Computed values

[r2SCAN] Ti2CSn MAX phase [P63/mmc], +1.6% biaxial strain in the (0001) plane: calculated band gap = 0.00 eV
[PBE] InOH [Fddd], at the lattice parameters of InOF: calculated band gap = 1.90 eV
[RPBE] wurtzite SiGe: calculated band gap = 0.44 eV [experiment: Si0.5Ge0.5 (alloy, amorphous): optical gap 1.43 eV (film, hydrogenated a-Si,Ge:H, about 50 at.% Ge, magnetron sputtered, Tauc plot)]
[PW91] rutile-type SiO2: calculated band gap = 4.99 eV [experiment: optical gap 8.75 eV (single crystal, 290 K, optical absorption threshold)]
[HSE06@PBE] SnO2 [Fd-3m]: calculated band gap = 3.52 eV [experiment: SnO2 (rutile, P42/mnm): band gap 3.62 eV (298 K)]
[HSE06@PBE] ferroelectric LiNbO3 [R3c], +1.6% biaxial strain parallel to (10-10): calculated band gap = 5.35 eV [experiment: unstrained LiNbO3 (R3c): band gap 4.0 eV (approximate value)]
[r2SCAN+SOC] wurtzite InN [P63mc] (remark: doubtful: the gap is so narrow that the bands may be crossed or inverted): calculated band gap = 0.07 eV [experiment: band gap 0.67 eV (wurtzite, 300 K)]
[LDA] NiAl [C2/m], +2% biaxial strain parallel to (010): calculated band gap = 0.00 eV [experiment: unstrained NiAl (CsCl structure, Pm-3m): band gap 0 eV (metallic, no gap)]
[HSE06@PBE] Mo4S7Se [P3m1]: calculated band gap = 1.10 eV
[LDA] TaTi3Si4 [Pmmm], -0.8% biaxial strain parallel to (001): calculated band gap = 0.00 eV
[r2SCAN] Ni3Au2Cd3 [Pmmm], sheared by +1.12% between the [100] and [001] axes: calculated band gap = 0.00 eV
[GW (G0W0@LDA)] ZrO2 [P42/nmc]: calculated band gap = 5.71 eV [experiment: band gap 5.8 eV (tetragonal)]
[HSE06@PBE] O [P3221]: calculated band gap = 6.10 eV
[PBE0@PBE] GaAl2N3 [Cmc21]: calculated band gap = 5.42 eV [experiment: GaAl2N3 (alloy, P63mc): band gap 4.87 eV (film, optical transmittance and reflectance)]
[PBE] CaGa2Si2O8 [P-3c1]: calculated band gap = 3.84 eV
[HSE06@PBE] Ga4NPAs2 [I-4], +2% biaxial strain in the (001) plane, other dimensions held: calculated band gap = 0.90 eV
[HSE06@PBE] α-PbF2 [Pnma], -0.5% biaxial strain in the (010) plane: calculated band gap = 5.49 eV [experiment: unstrained PbF2 (phase not stated): band gap 5.8 eV (300 K)]
[GW (G0W0@PBE)] α-LiAlO2: calculated band gap = 8.94 eV
[revPBE+U] Y2Ru3Fe3Si4 [P2/m]: calculated band gap = 0.00 eV
[PBEsol] Hf6CN3 [Pm]: calculated band gap = 0.00 eV
[PBE] CuO [P42/mmc], +1% uniaxial strain along [110]: calculated band gap = 0.00 eV
[PBE] LaYNb2O8 [C2], sheared by +1.12% between the [001] and [010] axes: calculated band gap = 3.76 eV
[PBEsol] FePtPd6 [Cmcm]: calculated band gap = 0.00 eV
[PBE+D3(BJ)] HfPtSe4 [C2/m], +1.2% biaxial strain in the (100) plane: calculated band gap = 0.00 eV